GFN1-xTB (tight binding) predicts that Si3Ge5 [Pm] (-1% biaxial strain in the (010) plane) has a volume of 23.1 Å³/atom.

MACE-MPA-0 (machine-learned potential) gives MnTe [#194] (under uniaxial strain of +1% in the [11-20] direction) (remark: not the ground state) a volume of 24.0 Å³/atom. When unstrained MnTe (Fm-3m) is measured, the volume is 26.73 Å³/atom (diffraction).

DFT-LDA gives oldhamite (CaS) a calculated smallest direct gap of 2.922 eV. Measurements on CaS (Fm-3m) find a smallest direct gap of 5.34 eV (NaCl type, single crystal, 2 K, direct gap at X point).

optB88-vdW predicts that a nanosheet of WS2 (+1% uniaxial strain along the shortest lattice vector) has an ionization energy of 6.00 eV.

PBE+D3 predicts that Al3NPAs [P3m1] (+1.5% uniaxial strain along [0001], other dimensions held) has an energy relative to the unstrained cell of 2.432 meV/atom and a uniaxial stress, positive in tension of 3.124 GPa.

DFT (PBEsol) predicts that Ni3Ag3Sn2 [#99] has a volume of 15.2 Å³/atom.

PBE+D3(BJ) gives Li2InSb [P4/mmm] a lowest optical phonon at the zone centre (negative if imaginary) of 71.72 cm⁻¹.

B3LYP predicts that ε-CoSi (ε_biax = +0.8% in the (111) plane) has a calculated smallest direct gap of 0.602 eV.

DFT (PBEsol) predicts that GdLaPd4 [#216] (ε_biax = +1% in the (001) plane) has a largest spin moment on one atom of 6.765 μB, an energy relative to the unstrained cell of 1.417 meV/atom and a mean in-plane stress, positive in tension of 1.240 GPa.

Tersoff (force field) predicts that ordered Si0.5Ge0.5 [#156] has an elastic constant C44 of 50.10 GPa.

CHGNet 0.3.0 (machine-learned potential) gives TaW2O8 [Cmmm] (remark: without LO-TO splitting) a top optical phonon of 877 cm-1.

DFT (PBEsol) gives Na2SO4-V (ε_biax = -1.5% in the (001) plane) a volume of 12.5 Å³/atom. Measurements on unstrained Na2SO4 (Fddd) find a volume of 12.67 Å³/atom (diffraction).

DFT (PBEsol) predicts that Ta3NiSi4 [#6] has a volume of 14.4 Å³/atom.

PET-OMat-S (machine-learned potential) gives RuCoPdNi [#47] (ε_biax = +3% in the (001) plane) an energy relative to the unstrained cell of 17.35 meV/atom and a mean in-plane stress, positive in tension of 6.739 GPa.

DFT (PBEsol) gives Li2Mg4CoAu [#166] an energy of formation of -0.17 eV/atom.

DFT (PBE) predicts that ScInAl2O6 [R3] (remark: doubtful) has a hole mass (harmonic mean over directions) of 5.234 m_e.

rev-vdW-DF2 gives Ge2BiSb3Te8 [#6] (+1.5% equibiaxial strain in (001), other strain components zero) a mean distance to the nearest neighbour of 3.002 Å, a shortest distance from Ge to its first shell of neighbours of 2.867 Å and a longest distance from Ge to its first shell of neighbours of 2.898 Å.

RPBE gives CeAg2Si2 [I4/mmm] (remark: doubtful) a density of states within about 0.2 eV of the Fermi level of 1.327 states/eV per atom and a spin polarisation near the Fermi level of 73.42 %.

DFT (PBEsol) gives NbMnSi2 [Pmn21] a density of 6.372 g/cm³, a mean distance to the nearest neighbour of 2.410 Å, a lattice constant a of 3.800 Å, a lattice constant b of 5.804 Å, a lattice constant c of 4.821 Å and a mean distance from the Nb site to its 15 nearest neighbours of 2.907 Å.

DFT (PBE) gives HfZr2GeO8 [Cm] a mean distance from the Zr site to its 6 nearest neighbours of 2.100 Å.

DFT-LDA gives a nanosheet of NbW2S6 (+2.4% uniaxial strain along the shortest lattice vector) a calculated band gap of 0.00 eV.

PET-OMat-S (machine-learned potential) predicts that ordered PtNiSi0.5Ge1.5 [#6] has a bulk modulus of 143 GPa.

DFT-LDA gives Sn2FeNbO6 [P4/mmm] a volume of 11.8 Å³/atom.

r2SCAN meta-GGA gives SrYCoO4 [Cmmm] (Amm2 order with 67% unlike pairs) (remark: doubtful: the run may have ended in a false, metastable or unconverged electronic or spin state) a density of states within about 0.4 eV of the Fermi level of 0.222 states/eV per atom, a spin polarisation near the Fermi level of -68.76 % and a largest spin moment on one atom of 2.738 μB.